Computed values

GeSiO4 [P21/c], +0.5% uniaxial strain along [010]; PET-OMAD-S (machine-learned potential); energy difference ΔE with respect to the unstrained lattice: 0.176 meV per atom; longitudinal stress in uniaxial tension (+) or compression (−): 1.275 GPa
Ba₂LaIrO₆ [R3̄], +2.4% equibiaxial strain in (0001); PBE; density of states N(E) averaged over approximately EF ± 0.2 eV: 0.361 states/eV per atom; spin polarization near EF: -96.50 %; largest local spin magnetic moment μ_spin: 0.872 μB; energy difference ΔE with respect to the unstrained lattice: 9.129 meV per atom; average in-plane normal stress (+ tensile, − compressive): 3.934 GPa
HfZr2SnO8 [C222]; LDA; effective mass of electrons: 0.98 m_e
MgCd₂HgSe₄ [Pmm2], uniaxially strained by -3% along [010]; MACE-MPA-0 (machine-learned potential); atomic volume: 29.3 Å3/atom
B2 MnPt [Pm-3m]; r2SCAN+rVV10 (remark: not the ground state); atomic volume: 14.9 Å3/atom [measured: MnPt (P4/mmm): volume 14.66 Å³/atom (diffraction)]
ZnSiO₃ [R32]; MACE-MPA-0 (machine-learned potential); atomic volume: 9.2 Å3/atom [measured: ZnSiO3 (C2/c): volume 11.05 Å³/atom (diffraction)]
ScBP2 [P-3m1], at 2.5 GPa; r2SCAN; volumetric strain: -2.181 %
TaNbV₂O₁₀ [Pm]; HSE03; calculated Eg (direct): 2.677 eV
Ta₂AsP [P6̄m2], uniaxial strain ∥ [112̄0]: +3%, transverse dimensions constant; PBEsol; density of states N(E) averaged over approximately EF ± 0.2 eV: 0.162 states/eV per atom; avg. Fermi velocity vF: 3.601 10⁵ m/s; energy difference ΔE with respect to the unstrained lattice: 12.35 meV per atom; longitudinal stress in uniaxial tension (+) or compression (−): 7.863 GPa
NiN₆H₁₂O₄ [C2/m], uniaxially strained by +3.6% along [010]; HSE03; magnetization M: 0.09 Bohr magnetons per atom
Pt₃IrSi₄ [Pm]; PBE; density: 12.24 g cm⁻³; mean nearest-neighbour distance: 2.426 Å; lattice parameter a: 5.552 Å; b-axis length: 3.610 Å; lattice parameter c: 6.022 Å; lattice parameter β (conventional cell): 90.37 degrees
TlCdFeF₆ [P3̄1c]; PBE+U; largest local spin magnetic moment μ_spin: 4.410 μB